| Formula | Symmetry | Method | ΔE_f [eV/atom] | experiment |
|---|---|---|---|---|
| LiTiO(AsO4) | Pnma | DFT-r2SCAN | -2.34 | - |
| MgHgO2 | C2/c | DFT-r2SCAN | -1.64 | - |
| hexagonal LaBr3 | - | r2SCAN+rVV10 | -2.30 | formation enthalpy -904.3 kJ/mol, or -2.343 eV/atom (298.15 K, quoted from Cordfunke and Konings' critical assessment) |
| PbLa3VO8 | Cmcm | DFT-r2SCAN | -3.16 | - |
| (H3O)Cl·2H2O | Cc | r2SCAN+rVV10 | -1.04 | - |
| CaPd3In2 | P63/mmc | DFT-r2SCAN | -0.70 | - |
| BaP10 | Cmc21 | DFT-r2SCAN | -0.34 | - |
| BaCuF6 | R-3m | DFT-r2SCAN | -2.46 | - |
| CeRu4P12 | Im-3 | DFT-r2SCAN | -0.77 | - |
| InRuO4 | P21/c | DFT-r2SCAN | -1.37 | - |
| NZP-type CaZr4(PO4)6 | - | DFT-r2SCAN | -3.02 | - |
| RbCd13 | Fm-3c | DFT-r2SCAN | -0.09 | - |
| LiAg3O2 | Ibam | DFT-r2SCAN | -0.67 | - |
| Rb2ThSi3O9 | P63/m | DFT-r2SCAN | -3.12 | - |
| Ba2InOsO6 | Fm-3m | DFT-r2SCAN | -2.23 | - |
| LaYZn2As2O2 | P4mm | DFT-r2SCAN | -2.05 | - |
| LiMnVF6 | P42nm | r2SCAN+U | -3.13 | - |
| kyanite-type Al2GeO5 | - | DFT-r2SCAN | -2.76 | - |
| NaCaBe2(BO3)2F | Cc | DFT-r2SCAN | -2.94 | - |
| CaAs3 | P-1 | DFT-r2SCAN | -0.68 | - |
| layered double perovskite Cs4Bi2MnCl12 | - | r2SCAN+U+rVV10 | -1.79 | - |
| RbNdTe4 | P4/nbm | r2SCAN+rVV10 | -1.15 | - |
| Ca2PtO4 | Pbam | DFT-r2SCAN | -2.21 | - |
| Y2MgCu2 | P4/mbm | DFT-r2SCAN | -0.23 | - |
| MgMnO4 | C2221 | r2SCAN+U | -1.74 | - |
| ZnAl10O16 | R3m | DFT-r2SCAN | -3.17 | - |
| Sr4SeS3 | C2/m | r2SCAN+rVV10 | -2.46 | - |
| PbFCl-type CaHCl | P4/nmm | DFT-r2SCAN | -1.75 | formation enthalpy -504.2 kJ/mol (at 298 K) |
| Mg2HgZnS4 | I-42m | DFT-r2SCAN | -1.11 | - |
| Sr3Co2O4Cl2 | I4/mmm | r2SCAN+U | -2.35 | - |
| NaSr3TaO6 | R-3c | DFT-r2SCAN | -3.05 | - |
| Ti6CN5 | C2/m | DFT-r2SCAN | -1.81 | - |